Computed values

| Crystal | Symmetry | Functional | Result | experiment |
|---|---|---|---|---|
| CuIn2F8 | C2/m | r2SCAN+U | 3d orbital population per Cu atom (occupied states) 9.1; occupied Cu 3d band centre relative to the VBM -2.70 eV; 5s orbital population per In atom (occupied states) 0.4; occupied In 5s band centre relative to the VBM -5.56 eV; 5p orbital population per In atom (occupied states) 0.5; occupied In 5p band centre relative to the VBM -3.86 eV | - |
| Mg2Cr3O8 | P-1 | r2SCAN+U | ratio of bulk to shear moduli (K/G) 2.37; longitudinal acoustic velocity 7.44 km s⁻¹; transverse sound velocity 3.87 km s⁻¹; vm 4.33 km s⁻¹; Debye temp. 593 K; minimal lattice thermal conductivity (k_min) 1.8 W m-1 K-1 | - |
| Cs2CuBr5 | I4mm | r2SCAN+rVV10 shifted to the HSE06 gap | refractive index perpendicular to the c axis at 589 nm 1.02; index of refraction along c at a wavelength of 589 nm 0.72 | - |
| Sc2Co12Si7 | P-6 | r2SCAN meta-GGA | 3d orbital population per Sc atom (occupied states) 1.9; EF-referenced center of mass of the occupied Sc 3d partial DOS -2.47 eV; 3d orbital population per Co atom (occupied states) 8.0; EF-referenced center of mass of the occupied Co 3d partial DOS -2.07 eV; 3p orbital population per Si atom (occupied states) 3.1; EF-referenced center of mass of the occupied Si 3p partial DOS -4.14 eV | - |
| LaPdSb2 | P4/nmm | r2SCAN+rVV10 | mean atomic volume 25.6 Å^3/atom | - |
| Ag6Ga3Al2 | R-3m | r2SCAN meta-GGA | ⟨q_Bader⟩(Ag) -0.33 e; ⟨q_Bader⟩(Ga) 0.12 e; ⟨q_Bader⟩(Al) 0.79 e | - |
| C15H14O5S | P-1 | r2SCAN+rVV10 | electron DOS mass mde 13 mₑ; CB effective density of states at room temperature 1.2e+21 per cm³; energy separation to the next conduction band 0.16 eV; hole effective mass 38 mₑ; effective hole mass for density of states calculations 11 mₑ; Nv at room temperature 9e+20 per cm³ | - |
| NbSbO4 | P-1 | r2SCAN meta-GGA | stiffness coefficient c44 28.7 GPa; stiffness coefficient c55 46.6 GPa; stiffness coefficient c66 53.9 GPa; stiffness coefficient c14 0.7 GPa; stiffness coefficient c15 9.9 GPa; stiffness coefficient c16 24.8 GPa | - |
| MoP | Pnma | r2SCAN meta-GGA | ħω_p (intraband, unscreened) 3.42 eV; smallest principal Drude plasma energy ħω_p 2.64 eV; lowest plasmon frequency 22.86 eV; αs (opaque sample) 45 %; luminous transmittance T_lum for a 10 nm thin film 23 %; hyperbolic window width 0.00 eV | - |
| MoNiSi | P21/m | r2SCAN meta-GGA | volume-normalized absorption cross section of a small nanosphere in water (400–700 nm) 13 μm²/μm³; volume-normalized absorption cross section of a small nanosphere in water (700–1350 nm) 4.8 μm²/μm³ | - |
| KRa4F10 | I4/m | r2SCAN meta-GGA | ⟨q_Bader⟩(K) 0.90 e; ⟨q_Bader⟩(Ra) 1.77 e; ⟨q_Bader⟩(F) -0.80 e | - |
| CaYZnIn | F-43m | r2SCAN meta-GGA | ħω_p (intraband, unscreened) 4.00 eV; lowest plasmon frequency 11.95 eV; αs (opaque sample) 41 %; luminous transmittance T_lum for a 10 nm thin film 20 %; mean ε2 over 800–2500 nm (interband only, no Drude term) 33 | - |
| Sb2Se2S | R3m | HSE06 hybrid DFT | calculated lowest direct bandgap 0.69 eV; calculated SOC-corrected band gap 0.55 eV; calculated direct band gap with SOC 0.55 eV | Sb2Se2S (alloy, Pnma): band gap = 1.25 eV (nanostructure, optical absorption) |
| CaPd2Al4 | P42/mnm | r2SCAN meta-GGA | volume-normalized absorption cross section of a small nanosphere in water (400–700 nm) 17 μm²/μm³; volume-normalized absorption cross section of a small nanosphere in water (700–1350 nm) 4.0 μm²/μm³ | - |
| Y2CuGa2 | P4/mbm | r2SCAN meta-GGA | principal EFG component Vzz at the Ga site -9.19 ×10²¹ V/m²; Ga-site field-gradient asymmetry parameter 0.16; magnitude of the Ga quadrupole coupling constant 38.0 MHz; Ga NQR frequency ν_NQR (highest line) 19.1 MHz | - |
| Rb3VO3S | P21/m | r2SCAN meta-GGA | stiffness coefficient c44 16.5 GPa; stiffness coefficient c55 14.9 GPa; stiffness coefficient c66 12.8 GPa; stiffness coefficient c15 3.3 GPa; stiffness coefficient c25 0.9 GPa; stiffness coefficient c35 -1.0 GPa | - |
| V3O7 | I4/mmm | r2SCAN+U | bulk modulus 171 GPa | - |
| YAu2In | P63/mmc | r2SCAN meta-GGA | bulk resistivity times mean free path along the axis where the product is largest 18.4 ×10⁻¹⁶ Ω m² | - |
| Ba5Yb8Zn4O21 | I4/m | r2SCAN meta-GGA | shortest Zn–O bond length 1.97 angstrom; shortest Yb–O bond length 2.24 angstrom; shortest Ba–O bond length 2.64 angstrom | - |
| C2H6N4S2 | C2/c | r2SCAN+rVV10 | 3p orbital population per S atom (occupied states) 4.4; occupied S 3p band centre relative to the VBM -1.29 eV | - |
| Cs3LaF7 | Cm | r2SCAN meta-GGA | distance between nearest fluorine atoms 2.31 angstrom; shortest La–F bond length 2.31 angstrom; shortest Cs–F bond length 2.89 angstrom | - |
| Hf2CoIr | P4/mmm | r2SCAN+SOC | magnetocrystalline anisotropy coefficient 2.78 MJ/m³; magnetic anisotropy energy (MAE) 1.2 meV per magnetic atom; magnetocrystalline anisotropy field μ₀H_A 25 T; magnetic hardness parameter √(K/(μ₀M_s²)) 6.68; upper bound on (BH)_max 16 kJ/m³; spin-only magnetisation 0.28 T | - |
| AgMnO3 | P4/mbm | r2SCAN+U | max. atomic-sphere spin moment ms 2.63 μ_B; ΔE (lowest non-altermagnetic order minus lowest altermagnetic order) -212 meV per magnetic atom | - |
| YCoGe3 | Cmmm | r2SCAN meta-GGA | stiffness coefficient c44 56.5 GPa; stiffness coefficient c55 55.7 GPa; stiffness coefficient c66 64.4 GPa | - |